lonsdaleite silicon / r²SCAN / atomic volume 20 Å3/atom [experimental value: Si (Fd-3m): volume 20.02 Å³/atom (diffraction)]
half-Heusler LiInGe / GGA-PBEsol / atomic volume 21 Å3/atom
Ge₂TaZr [P4/mmm, tetragonal] / r²SCAN / bulk modulus B$_0$ 138 GPa
titanium monophosphide [P6$_3$/mmc, no. 194] / r2SCAN+SOC / DOS within ~0.2 eV of E$_F$ 0.382 states/eV per atom
B1 scandium monosulfide, +2% biaxial strain in the (111) plane / GGA-PBE / DOS within ~0.2 eV of E$_F$ 0.504 states/eV per atom / mean magnitude of the group velocity on the Fermi surface 7.424 10⁵ m/s / orientationally averaged unscreened plasma frequency 6.618 eV / intraband plasma frequency ω$_p$ (E ∥ ab) 6.586 eV / free-carrier plasma energy in the c direction 6.681 eV / ⟨ρλ⟩ (orientational average) 8.853 10⁻¹⁶ Ω m²
tetragonal thallium indium diselenide [I4/mcm, no. 140] / GGA-PBEsol / atomic volume 27 Å3/atom [experimental value: volume 27.77 Å³/atom (diffraction)]
Al$_2$PAs [P3m1, no. 156], -1.2% biaxial strain in the (11-20) plane / GFN1-xTB (tight binding) / atomic volume 21 Å3/atom
B2 ScRu [Pm-3m] / GGA-PBEsol / bulk modulus B$_0$ 157 GPa
ScPd$_2$Sn [Fm$\bar{3}$m, no. 225], on the lattice of YPd2Sn / GGA-PBEsol / bulk modulus B$_0$ 88 GPa
In$_2$NP [P3m1, no. 156] / PET-OMAD-S (machine-learned potential) / bulk modulus B$_0$ 85 GPa
germanium carbide [R$\bar{3}$m, no. 166], +2.4% uniaxial strain along [0001] / GLLB-SC / m$_h$* (harmonic average over directions) 0.287 m0
VCoSi [F$\bar{4}$3m, no. 216] / PBE+rVV10L / ΔE$_f$ -0.6 eV atom⁻¹